Q: What does r²SCAN give for NaLi$_2$MoF$_6$ (R-3) (remark: doubtful: two programs disagree under PBEsol)?
A: The maximum local spin moment is 2.588 μ_B.

Q: What does PET-OMAD-S+D3(BJ) (machine-learned potential) give for Sr3Ca3As4Bi2 (P-62m)?
A: The elastic stiffness c44 is 30.14 GPa, the Poisson's ratio ν$_H$ in the Hill approximation is 0.273, the longitudinal sound velocity v$_l$ (polycrystalline) is 3.772 km/s, the isotropic aggregate V$_S$ is 2.107 km/s and the Debye temperature from elastic constants is 227.2 K.

Task: estimate the PBEsol+SOC result for L12 PtNi$_3$ (Pm-3m).
Answer: net magnetization 0.55 Bohr magnetons per atom
Experiment gives PtNi3 (Pm-3m) a saturation moment per atom of 0.415 μB (Cu3Au type, 0 K, ordered state).

Q: What does r²SCAN give for Cd$_2$Sn$_2$AsSb$_3$ (C2)?
A: The a-axis lattice constant is 14.22 Å, the cell parameter along the b axis is 6.481 Å, the c-axis lattice parameter is 6.446 Å, the crystal density is 5.635 g/cm³, the avg. NN distance r$_{NN}$ is 2.722 Å and the lattice parameter β (conventional cell) is 116.4 degrees.

Q: What does BEEF-vdW give for CdCo$_3$V$_4$O$_{12}$ (Im-3)?
A: The net magnetization is 0.42 Bohr magnetons per atom.

Task: estimate the r²SCAN result for MgCdO$_2$ (P4/nmm).
Answer: crystal density 6.132 g/cm³, avg. NN distance r$_{NN}$ 2.117 Å, a-axis lattice constant 3.192 Å, c-axis lattice parameter 8.969 Å and ⟨d$_{NN}$⟩ (Mg site, 6-fold coordination) 2.201 Å

Q: What does MACE-MPA-0 (machine-learned potential) give for La2PdCuO6 (R-3) (+2% biaxial strain in the (0001) plane)?
A: The ΔE vs. the undeformed cell is 7.441 meV atom⁻¹ and the ⟨σ$_∥$⟩ (tension positive) is 4.712 GPa.

Q: What does GGA-PBEsol give for Li$_2$ZnGeSe$_4$ (Pmn2$_1$)?
A: The formation energy is -0.74 eV per atom.

Task: estimate the GW (G₀W₀@r2SCAN) result for C$_4$H$_{10}$N$_{12}$O$_8$ (C2/c) (at a pressure of 1.5 GPa).
Answer: calculated minimum direct band gap 6.190 eV

Task: estimate the SevenNet-0 (machine-learned potential) result for CdAl4Sb4Se (R3m).
Answer: volume per atom 30.0 Å³ per atom

Task: estimate the GGA-PBEsol result for wolframite-type FeWO$_4$ (biaxially strained by +2.25% in the (001) plane).
Answer: volume per atom 11.1 Å³ per atom
Experiment gives unstrained FeWO4 (P2/c) a volume of 11.13 Å³/atom (diffraction).

Task: estimate the evGW0@r2SCAN result for Ga5H9 (I4mm) (at 1 GPa).
Answer: calculated minimum direct band gap 4.476 eV and median optical transition energy 7.471 eV